Calculated properties

Co1 Pb1 Rh2 (space group I4/mmm) / PET-OMat-S (machine-learned potential) / atomic volume 16 Å³/atom
PbCdSTe (space group R3m) / MS1 / atomic volume 35 Å³/atom
Ag3 Pt4 W1 (space group I4/mmm) / PET-OMat-S (machine-learned potential) / atomic volume 16 Å³/atom
Ba1 N2 Zr1 (space group R3̄m), ε_biax = +0.8% in the (101̄0) plane / r²SCAN / atomic volume 16 Å³/atom
C₂₄H₁₆F₄I₂N₂ (space group P1̄), +1.2% axial strain in the [010] direction / PET-OMat-S+D3(BJ) (machine-learned potential) / atomic volume 12 Å³/atom; vs experiment: unstrained C24H16F4I2N2 (P-1): volume = 11.66 Å³/atom (173 K, diffraction)
InPbIO6 (space group P312) / MACE-MPA-0 (machine-learned potential) / atomic volume 16 Å³/atom
Cu1 In1 O6 Si2 (space group R3) / r²SCAN / atomic volume 10 Å³/atom
FePt2Mn (space group Pmmm) / r²SCAN (remark: not the ground state) / atomic volume 14 Å³/atom
Co1 Ni1 Si2 Zr2 (space group C2/m), +0.75% axial strain in the [100] direction / r²SCAN / atomic volume 15 Å³/atom
N2 Ta1 Ti2 V1 (space group P4mm), ε_biax = -1.5% in the (100) plane / GGA-PBEsol / atomic volume 11 Å³/atom
Al1 Nb1 Pd2 (space group P4/mmm) / GGA-PBEsol / atomic volume 15 Å³/atom
Ge1 Mn3 (space group Pm3̄m), collinear up-up-down state / OFR2 / atomic volume 12 Å³/atom
ZnGeO₃ (zinc metagermanate) (space group R32) / SevenNet-l3i5 (machine-learned potential) / atomic volume 10 Å³/atom
Co1 Cr1 Fe2 (space group I4̄m2) / BEEF-vdW (remark: doubtful) / atomic volume 11 Å³/atom
Co2 Ga3 In1 Y4 (space group Cm) / r²SCAN / atomic volume 21 Å³/atom
P1 Sc5 Se4 (space group I4/m) / GGA-PBEsol / atomic volume 19 Å³/atom